Simulation summary

With PBE+D3(BJ), we obtain for a two-dimensional crystal of bulk Janus 3R-MoSSe (2-layer stack) a mean distance to the nearest neighbour of 2.446 Å, a height between the outermost atoms of 9.407 Å and a mean spacing of the layers of 6.165 Å.
Calculations on a two-dimensional crystal of HfSSe (space group C2/m, no. 12) (2-layer stack) with optB88-vdW yield a mean electron effective mass of 0.50 m_e.
Calculations on the (010) facet of Cu2GeSe3 (space group Cc, no. 9) (17.6 Å slab) with PBEsol yield a mean distance to the nearest neighbour of 2.371 Å, a distance between the film's outermost nuclei of 16.21 Å and a shortest distance between two atoms of 2.327 Å.
Calculations on a two-dimensional crystal of Sb2SnTe4 (space group R-3m, no. 166) (1 layer thick) with LDA yield an ionization energy of 5.0 eV.
With PBE, we obtain for the (010) facet of MnP-type TeZr (space group Pnma, no. 62) (7.6 Å slab) a work function of 3.8 eV.
Calculations on V_Sr× (10-fold site) in alpha-O8P2Sr3 (space group R-3m, no. 166) (52 atoms per supercell) with r2SCAN+D3(BJ) yield a net spin moment of the cell of 2 μB and a largest spin moment on one atom of 0.200 μB.
With HSE06, we obtain for ordered ZnS0.5Te0.5 (space group P3m1, no. 156) a calculated smallest direct gap of 1.268 eV.
With PBE, we obtain for V_Ge× (site 2 of 2) in 4H-Ge (biaxial ε_∥ = -3% on (0001), 32 atoms/cell) a calculated gap between filled and empty levels of 0.000 eV.
With PET-OMat-S (machine-learned potential), we obtain for a neutral Al vacancy in B2AlAsSb2 (space group P3m1) (24-atom cell, from the pure elements) a formation energy of 2.3 eV.
Calculations on the (10-10) facet of GeNi2 (space group P63/mmc, no. 194) (13.8 Å slab) with PBEsol yield a density of states within about 0.2 eV of the Fermi level of 0.669 states/eV per atom.
Calculations on the (010) facet of AgK2S4Ta (space group Fddd, no. 70) (13.5 Å slab) with PBE yield an electron affinity of 3.0 eV.
With LDA (VWN), we obtain for a two-dimensional crystal of 2H-S2Ta (space group P63/mmc, no. 194) (2-layer stack) a density of states within about 0.2 eV of the Fermi level of 0.747 states/eV per atom.
Calculations on the (010) facet of ordered Ga0.75Al0.25P0.75As0.25 (space group Cm, no. 8) (5.9 Å slab) with GLLB-SC yield a calculated band gap of 1.2 eV.
Calculations on the (10-10) facet of MgO2Pd (space group R-3m, no. 166) (3.5 Å slab) with PBEsol yield a surface energy of 0.9 J/m2.
Calculations on As_Te (site 1 of 2) in ordered ZnSe0.4Te0.6 (space group F222, no. 22) (substituted fraction x = 1/9) with PBE yield a substitution energy of 1.3 eV.
With HSE06, we obtain for a two-dimensional crystal of graphite (C) (space group P63/mmc, no. 194) (2-layer stack) a work function of 4.3 eV. When C (graphene, P63/mmc) is measured, the work function is 4.5 eV (monolayer, UPS).
Calculations on V_O× (5-fold site) in Al2LaO6Y (space group R32, no. 155) (40 atoms per supercell, pure elements as reference) with PBE yield a formation energy of 6.2 eV.
Calculations on the (010) facet of BiBrCdS2 (space group C2/m, no. 12) (6.0 Å slab) with HSE06@PBE yield a calculated band gap of 1.9 eV.
With PBEsol, we obtain for the (110) surface of Heusler Co2MnGa (space group Fm-3m) (8.0 Å film) a work function of 4.8 eV.
Calculations on ordered Na0.25Li0.75H2N (space group C2, no. 5) with PBEsol yield a density of 1.268 g/cm³, a mean distance to the nearest neighbour of 1.310 Å, a lattice constant a of 7.320 Å, a lattice constant b of 10.43 Å, a lattice constant c of 4.888 Å and a β of the conventional cell of 130.8 °.
Calculations on chalcopyrite CuInSe2 with PBE+D3 yield a calculated band gap of 0.0 eV. As measured, it has a band gap of 1.02 eV (chalcopyrite, 300 K).
Calculations on a two-dimensional crystal of BiSbSeTe2 (space group R3m, no. 160) (1 layer thick) with LDA (VWN) yield a mean electron effective mass of 0.09 m_e.
Calculations on AlCNbTi (space group P-3m1, no. 164) with PBEsol yield a density of states within about 0.2 eV of the Fermi level of 0.302 states/eV per atom.
With PBE, we obtain for a two-dimensional crystal of CrGeTe3 an ionization energy of 5.0 eV.